How well do first-principles methods describe C10H8N2S2 (P21/c)?

Volume. In the lab it is 10.94 Å³/atom (153 K, diffraction). Calculations give 10.75 Å³/atom with PET-MAD-S 1.6+D3(BJ) (machine-learned potential), 10.55 Å³/atom with r²SCAN+D3(BJ), 10.96 Å³/atom with HSE06+D3, 10.52 Å³/atom with rVV10, 10.43 Å³/atom with PET-OMat-S+D3(BJ) (machine-learned potential), 10.65 Å³/atom with r²SCAN+D4, 10.69 Å³/atom with r²SCAN+D3(BJ)-ATM and 10.44 Å³/atom with r²SCAN+rVV10.